Computed values

1. Al1 Pd1 Ti1 [No. 189]: GGA-PBEsol (remark: without LO-TO splitting) top optical phonon 330 cm⁻¹
2. Ga3 Pd1 Sr1 [No. 107]: GGA-PBEsol (remark: without LO-TO splitting) top optical phonon 202 cm⁻¹
3. Ge1 Sc1 Y1 [No. 129]: GGA-PBEsol (remark: without LO-TO splitting) top optical phonon 260 cm⁻¹
4. Co1 Pt1 W1 [No. 44], +2% uniaxial strain along [010]: GGA-PBEsol (remark: without LO-TO splitting) top optical phonon 232 cm⁻¹
5. HfSe [I41md], on the lattice of HfS: vdW-DF3-opt1 (remark: without LO-TO splitting) top optical phonon 279 cm⁻¹
6. B3As2Sb [P3m1], -0.75% biaxial strain in the (10-10) plane: GGA-PBEsol (remark: without LO-TO splitting) top optical phonon 705 cm⁻¹
7. fluorite-type PtAl₂, +2.4% uniaxial strain along [111], other dimensions held: SevenNet-l3i5 (machine-learned potential) (remark: without LO-TO splitting) top optical phonon 225 cm⁻¹
8. rock-salt InSe [Fm-3m], +1.5% biaxial strain in the (001) plane: GGA-PBEsol (remark: doubtful: the k-mesh, or the interpolation on it, may be too coarse; without LO-TO splitting) top optical phonon 121 cm⁻¹ [experimental value: unstrained InSe (gamma (layered), R3m): highest zone-centre phonon 227 cm⁻¹ (Raman)]
9. Cu3 K1 Se2 [No. 164]: GGA-PBEsol (remark: without LO-TO splitting) top optical phonon 342 cm⁻¹
10. L12 NbRu₃, -2.4% biaxial strain in the (111) plane, other dimensions held: r²SCAN (remark: without LO-TO splitting) top optical phonon 238 cm⁻¹
11. Al1 B3 Sb4 [No. 6]: r²SCAN (remark: without LO-TO splitting) top optical phonon 586 cm⁻¹
12. Ge5 Pb1 [No. 156]: PET-OMat-S (machine-learned potential) (remark: without LO-TO splitting) top optical phonon 255 cm⁻¹
13. Pd1 Pt1 Sc2 [No. 123]: HSE12s (remark: without LO-TO splitting) top optical phonon 307 cm⁻¹
14. Be1 Hg3 S2 Se2 [No. 42]: r²SCAN (remark: without LO-TO splitting) top optical phonon 519 cm⁻¹
15. Al3 Co4 W1 [No. 139]: HSE06 (remark: without LO-TO splitting) top optical phonon 373 cm⁻¹
16. W2ZnO4 [Fd-3m], -2.25% biaxial strain in the (111) plane, other dimensions held: PET-MAD-S 1.6 (machine-learned potential) (remark: without LO-TO splitting) top optical phonon 772 cm⁻¹
17. γ''-NbNi3 [I4/mmm]: PET-OMat-S (machine-learned potential) (remark: without LO-TO splitting) top optical phonon 238 cm⁻¹
18. Ge1 Si3 Ta1 W1 [No. 99], +1.6% biaxial strain in the (100) plane, other dimensions held: r²SCAN (remark: without LO-TO splitting) top optical phonon 365 cm⁻¹
19. Al3 Cu1 Ni1 Ru1 [No. 38]: GGA-PBEsol (remark: without LO-TO splitting) top optical phonon 389 cm⁻¹
20. Ag2B2TeS2Se [C2], +1.2% biaxial strain in the (001) plane: r²SCAN (remark: without LO-TO splitting) top optical phonon 650 cm⁻¹
21. Cu2In [Cmcm], at 2 GPa: HISS (remark: without LO-TO splitting) top optical phonon 204 cm⁻¹
22. Ba2 Mn1 O6 Te1 [No. 225]: PET-OMat-S (machine-learned potential) (remark: not the ground state; without LO-TO splitting) top optical phonon 646 cm⁻¹
23. Bi1 In3 Se6 [No. 6]: PET-OMat-S+D3(BJ) (machine-learned potential) (remark: without LO-TO splitting) top optical phonon 198 cm⁻¹
24. Br1 H1 Tl1 [No. 71]: PET-OMat-S (machine-learned potential) (remark: without LO-TO splitting) top optical phonon 4283 cm⁻¹